Calculated properties

rhombohedral Te2TlY (R-3m) was studied in r²SCAN, where its computed bandgap equals 0.94 eV.
Within r²SCAN, Cu3PSe4 (P-43m) (-1% biaxial strain in the (001) plane) is found to have a minimum optical phonon frequency ω_min at the Γ point (imaginary modes negative) of 56.61 cm-1.
Experiment gives Al0.2In0.8P (P63mc) a band gap of 1.8 eV (nanostructure, 300 K, broad cathodoluminescence peak assigned to the shell). Within r2SCAN+D3(BJ), In4AlP5 (Imm2) is found to have a computed bandgap of 1.52 eV.
In the lab, NaYS2 (R-3m) shows a band gap of 4.01 eV (doped, band edge in photoluminescence excitation). NaYS2 (R-3m) was studied in r²SCAN, where its computed bandgap equals 2.71 eV.
Within PBEsol+D3(BJ), triclinic MgPSb3Si2Zn (P1) (ε = +1.6% along [001], all other strain components zero) is found to have a computed minimum direct band gap of 0.611 eV.
trigonal PdRh (P3m1) was studied in HSEsol+SOC, where its volume equals 13.8 A^3/atom.
Within r²SCAN, monoclinic Ag2Au2O4PbSn (C2) (ε_biax = -1% in the (001) plane) is found to have a longest O bond length in the first coordination shell of 2.327 Å.
Within LDA, orthorhombic KRbSe2Zn (Ima2) (remark: doubtful) is found to have a directionally averaged hole effective mass (harmonic mean) of 1.284 m0.
scheelite-type LuVO4 (I41/a) (+1.2% biaxial strain in the (110) plane) was studied in GGA-PBEsol, where its minimum optical phonon frequency ω_min at the Γ point (imaginary modes negative) equals 105.8 cm-1, its direction-averaged optical dielectric constant equals 5.292 and its static refractive index n(0) averaged over directions equals 2.300.
Within GGA-PBEsol, hexagonal GeRh2SiZn4 (P-6m2) is found to have an average DOS within approximately ±0.2 eV of the Fermi level of 0.199 states/eV per atom.
When unstrained ZrS (NaCl type, Fm-3m) is measured, the band gap is 0 eV (a metal, no gap). Within HSE, ZrS (P4/nmm) (+1.6% biaxial strain in the (110) plane) is found to have a computed bandgap of 0.00 eV.
orthorhombic Al3GaN4 (Amm2) (-1.5% (001) biaxial strain, out-of-plane dimension fixed) was studied in PET-OMAD-S (machine-learned potential), where its strain energy per atom equals 6.624 meV/atom and its average in-plane normal stress (+ tensile, − compressive) equals -6.814 GPa.
As measured, unstrained MgP2Si (I-42d) has a band gap of 2.2 eV. chalcopyrite MgP2Si (ε = -2.25% along [001], all other strain components zero) was studied in WC, where its computed minimum direct band gap equals 1.043 eV.
Within HSE, orthorhombic Al4IrNi2Pt (Pmm2) (remark: doubtful: the k-mesh, or the interpolation on it, may be too coarse) is found to have an average DOS within approximately ±0.2 eV of the Fermi level of 0.204 states/eV per atom.
Within MACE-MPA-0 (machine-learned potential), Pt2CuAl3 (P-3m1) is found to have a formation energy of -0.75 eV atom⁻¹.
L12 Rh3Ta (+1.2% uniaxial strain parallel to [001]) was studied in WC, where its average DOS within approximately ±0.2 eV of the Fermi level equals 0.537 states/eV per atom and its average electron speed at the Fermi level equals 5.248 10⁵ m/s.
Within HISS+SOC, ZnAu2Al (P63/mmc) (on the lattice of MgAu2Al) is found to have an average DOS within approximately ±0.2 eV of the Fermi level of 0.174 states/eV per atom.
Within PET-OMAD-S (machine-learned potential), orthorhombic Al2AsIn2N3 (Pmm2) is found to have a minimum optical phonon frequency ω_min at the Γ point (imaginary modes negative) of 74.36 cm-1.
triclinic CuS6Y3 (P-1) was studied in GGA-PBEsol, where its formation energy equals -1.55 eV atom⁻¹.
Within PET-OMAD-S (machine-learned potential), tetragonal CuIrMg4 (I422) (at p = 10 GPa) is found to have a minimum optical phonon frequency ω_min at the Γ point (imaginary modes negative) of 134.9 cm-1.
trigonal Si3Sn (P-3m1) was studied in HSE, where its computed minimum direct band gap equals 0.562 eV.
Within r2SCAN+D4, tetragonal BeCaN4Si2 (I-4) is found to have a conduction-band effective mass of 0.79 m0.
tetragonal AgGa2Zr (P4/mmm) (ε_biax = +1.5% in the (001) plane) was studied in PET-OMAD-S (machine-learned potential) (remark: without LO-TO splitting), where its highest optical phonon frequency at Γ equals 215 cm-1.
tetragonal AsAu2CuS4 (I-42m) (using the CuAu2AsSe4 cell parameters) was studied in HSE, where its minimum optical phonon frequency ω_min at the Γ point (imaginary modes negative) equals -77.19 cm-1.
tetragonal MoNb3Ru4 (P4/mmm) (using the Nb3W4Mo cell parameters) was studied in LDA, where its average DOS within approximately ±0.2 eV of the Fermi level equals 1.619 states/eV per atom.
orthorhombic OsV4W (Cmmm) was studied in HSE, where its average DOS within approximately ±0.2 eV of the Fermi level equals 0.385 states/eV per atom.
Ta2WMoN4 (P3m1) was studied in PET-OMAD-S (machine-learned potential), where its bulk modulus B0 equals 341 GPa.
Sc2AgGa (P4/mmm) was studied in GGA-PBEsol (remark: doubtful), where its average electron speed at the Fermi level equals 2.773 10⁵ m/s.
Within PBEsol+D3(BJ)-ATM, tetragonal Br2Cl4Rb2Se (I4/mmm) is found to have a directionally averaged hole effective mass (harmonic mean) of 1.304 m0, an isotropic shear modulus μ (Hill approximation) of 10.17 GPa, a VRH-averaged elastic modulus E of 25.85 GPa, a C11 of 32.59 GPa, a C12 of 8.19 GPa and a C13 of 15.15 GPa.
Within PBEsol+SOC, cubic AgTiZn2 (Fm-3m) is found to have a formation energy of -0.11 eV atom⁻¹.
monoclinic As2Ga2InSb (Cm) was studied in LDA, where its volume equals 25.6 A^3/atom.
Within AM05, triclinic Mg5SSe3Te2Zn (P1) is found to have a volume of 27.2 A^3/atom.